HSE predicts that Ag16Ge7SiO24 [P1, No. 1] has a density of 6.28 g/cm^3 and a formation energy ΔEcp relative to the most competing phases of 12 meV/atom.
RPBE gives Nb6Sn5 [Immm] (remark: +1.85 eV on another face) an E_ads of OOH (RPBE) of 2.762 eV.
GGA-PBEsol gives half-Heusler GdNiBi an average volume per atom of 22.1 Å³/atom.
r2SCAN+D4 gives VSe5 [Cmcm, No. 63] a bulk modulus of 30 GPa.
r²SCAN gives orthorhombic HgO a magnetic moment per atom of 0.00 Bohr magnetons per atom.
r²SCAN predicts that Zr4IrCu [I422, No. 97] has a bulk modulus of 132 GPa.
r2SCAN+rVV10 predicts that La3ScO6 [R-3, No. 148] has a conduction-band density of states effective mass of 0.73 mₑ, a hole DOS mass of 11.04 mₑ, a smallest splitting between the lowest and next conduction bands near the conduction band minimum of 0.12 eV, an electron effective mass in the lightest direction of 0.73 mₑ, a largest principal value of the conduction-band effective mass tensor of 0.81 mₑ and a magnitude of the exchange splitting of the conduction band edge of 0.00 eV.
r²SCAN predicts that anti-Th3P4-type Nd4Bi3 has a bulk modulus of 56 GPa.
PBEsol ΔSCF, scaled to measurement gives La2SF4 [R-3m, No. 166] an estimated lowest 4f→5d absorption energy of Ce³⁺ of 4.65 eV.
r²SCAN predicts that the Zr2Zn (213) surface [I4/mmm, No. 139] has a surface energy of 1.77 J/m².
r2SCAN+D4 predicts that SbTeSe4 [P2/m, No. 10] has a bulk modulus of 31 GPa.
r2SCAN+rVV10 predicts that HfGeO4 [I41/a, No. 88] has a modulus of rigidity (G) of 106 GPa and a modulus of elasticity of 278 GPa.